[PBEsol+D3(BJ)] Cd3Se2Te in P3m1, +3% biaxial strain in the (0001) plane: volume = 29.8 Å³ per atom
[GGA-PBE] hexagonal zinc metatitanate: volume = 10.7 Å³ per atom
[LDA+SOC] LiPb in P-6m2 (remark: doubtful): mean Fermi velocity = 10.06 10⁵ m/s
[PET-OMat-S (machine-learned potential)] rock-salt zirconium(III) nitride in Fm-3m: shear modulus (Hill average) = 129.1 GPa, Young's modulus (Hill average) = 328.1 GPa, elastic constant C11 = 485.2 GPa, elastic constant C12 = 115.6 GPa, elastic constant C44 = 101.2 GPa, Poisson's ratio (Hill average) = 0.271; vs experiment: shear modulus = 159 GPa (NaCl type), Young's modulus = 510 GPa (fcc), C11 = 471 GPa (295 K, neutron scattering), C12 = 88 GPa (295 K, neutron scattering), C44 = 138 GPa (295 K, neutron scattering), Poisson's ratio = 0.25
[GGA-PBEsol] NbWAl10 in R-3, +2% uniaxial strain along [0001]: density of states within about 0.4 eV of the Fermi level = 0.237 states/eV per atom, energy relative to the unstrained cell = 4.644 meV/atom, uniaxial stress, positive in tension = 4.698 GPa
[LDA] RbAuO2 in Cmcm, +0.8% biaxial strain in the (001) plane: calculated band gap = 1.46 eV
[SevenNet-0 (machine-learned potential)] Pb2Au3Sb3O8 in R32 (remark: without LO-TO splitting): highest zone-center phonon = 362 cm⁻¹
[GGA-PBEsol] Ti5Al2C3 MAX phase, +1% uniaxial strain along [0001]: density of states within about 0.2 eV of the Fermi level = 0.320 states/eV per atom
[PET-OMat-S (machine-learned potential)] Pd5Al3 in Pbam, -1.5% biaxial strain in the (010) plane: volume = 14.4 Å³ per atom
[GGA-PBE] Mg2TiSiO6 in R3, at 9 GPa: lattice constant a = 4.899 Å, lattice constant c = 13.41 Å, density = 3.942 g/cm³, mean distance to the nearest neighbour = 1.848 Å, shortest distance from Ti to its first shell of neighbours = 1.880 Å, longest distance from Ti to its first shell of neighbours = 2.052 Å
[PBEsol0] InScSe3 in P6_3/mmc: calculated band gap = 1.49 eV
[SevenNet-0 (machine-learned potential)] W3TaGeSi7 in Imm2: formation energy = -0.36 eV per atom
[optB88-vdW] CaPd2Cd in Fm-3m: formation energy = -0.62 eV per atom
[GGA-PBE] Sn2CS in P63/mmc (remark: doubtful: it includes the strain energy of another functional's geometry): formation energy = 0.66 eV per atom
[PET-OMat-S (machine-learned potential)] LaAlGe (lanthanum aluminum germanide) in P-6m2: volume = 23.7 Å³ per atom; vs experiment: LaAlGe (I41md): volume = 23.23 Å³/atom (diffraction)
[GGA-PBEsol] PbTa2O6 (lead metatantalate) in Pnma, +1.6% uniaxial strain along [001]: electron effective mass = 1.09 electron masses